Calculated properties

We ran DFT (r2SCAN) on CaMgH4 (P4/mmm) and found that its volume per atom is 10.8 Å3/atom.
We ran revPBE on Sr2CaTi2O7 (I4mm) (+0.75% biaxial strain in the (100) plane) and found that its computed energy band gap is 1.84 eV.
When elpasolite Cs₂LiLaCl₆ (at 1 GPa) is calculated with DFT-PBE, the volume per atom is 30.4 Å3/atom.
When LiBiTeO6 (Imma) (+0.5% biaxial strain in the (001) plane) is calculated with DFT-PBEsol, the volume per atom is 15.6 Å3/atom.
When Ag (Fm-3m) is calculated with DFT-PBE, the volume per atom is 17.8 Å3/atom. Measurements on it find a volume of 17.06 Å³/atom (diffraction).
When Y2Sc5N7 (Immm) (+4.5% shear strain between [010] and [001]) is calculated with MACE-MPA-0 (machine-learned potential), the energy difference ΔE with respect to the unstrained lattice is 11.76 meV atom⁻¹ and the shear component of the stress tensor is 6.724 GPa.
When orthorhombic SbTaCl₈ (Cmmm, no. 65) is calculated with PET-OMat-S+D3(BJ) (machine-learned potential), the volume per atom is 27.3 Å3/atom.
We ran r2SCANh on Si (C2/m) (+0.8% biaxial strain in the (001) plane) (remark: doubtful: the step to a band edge, which was taken from another method's bands, may not hold here) and found that its computed energy band gap is 0.77 eV. In experiments on unstrained Si (phase not stated), the band gap is 1.12 eV (298 K, indirect, bulk).
When trigonal RuWCrN₃ (P3m1, no. 156) is calculated with MACE-MPA-0 (machine-learned potential), the lowest optical phonon frequency at Γ (imaginary shown as negative) is -31.38 cm-1.
When Fe3NiP4 (Pm) (+3% uniaxial strain along [100]) is calculated with PET-OMAD-S (machine-learned potential), the energy difference ΔE with respect to the unstrained lattice is 8.943 meV atom⁻¹ and the stress along the uniaxial loading direction (positive for tension) is 8.264 GPa.
When monoclinic AlB₆N₄P₃ (Cm, no. 8) is calculated with AM05 (remark: doubtful), the electronic density of states near the Fermi level (within about 0.4 eV) is 0.095 states/eV per atom.
When trigonal InAl₂P₃ (P3m1, no. 156) (-2.4% equibiaxial strain in (0001)) is calculated with GFN1-xTB (tight binding), the energy difference ΔE with respect to the unstrained lattice is 11.89 meV atom⁻¹ and the mean in-plane stress (negative in compression) is -3.545 GPa.
When cubic Ba₂TiReO₆ (Fm3̄m, no. 225) is calculated with DFT (r2SCAN), the electronic density of states near the Fermi level (within about 0.2 eV) is 0.291 states/eV per atom, the spin polarisation near the Fermi level is 34.33 % and the largest local spin magnetic moment μ_spin is 1.704 Bohr magnetons.
When tetragonal ThSbS (P4/nmm, no. 129) is calculated with DFT-PBEsol, the lowest optical phonon frequency at Γ (imaginary shown as negative) is 62.71 cm-1.
When orthorhombic Bi₂WO₆ (Cmce, no. 64) is calculated with DFT-PBEsol (remark: doubtful), the m_e* is 0.32 m0.
We ran DFT-PBE on orthorhombic InVO₄ (Cmmm, no. 65) (lattice fixed to that of GaVO₄) and found that its m_e* is 0.90 m0.